Task: estimate the r2SCAN meta-GGA result for spinel CdAl2S4 [Fd-3m].
Answer: ρ 3.58 g/cc, formation energy with respect to competing phases 23 meV atom⁻¹ and cohesive energy (E_coh) 4.01 eV per atom
In the lab, it shows a density of 3.65 g/cm³ (spinel, high-pressure phase, made at 4.5 GPa and 400 C, X-ray density).

Q: What does r2SCAN meta-GGA give for CsCl-type IrLu?
A: The volume is 19 A^3/atom.
In the lab, it shows a volume of 18.50 Å³/atom (diffraction).

Task: estimate the r2SCAN meta-GGA result for the (130) Ti8O9 surface [C2/m].
Answer: E_surf 1.5 J/m^2

Q: What does HSE06, as a correction to r2SCAN+U+rVV10 give for the (130) orthorhombic V2Mn3O8 surface (remark: about 0.4 eV less on a face of like energy)?
A: The HSE06 ionization potential is 7.24 eV and the EA (HSE06, most stable surface) is 4.32 eV.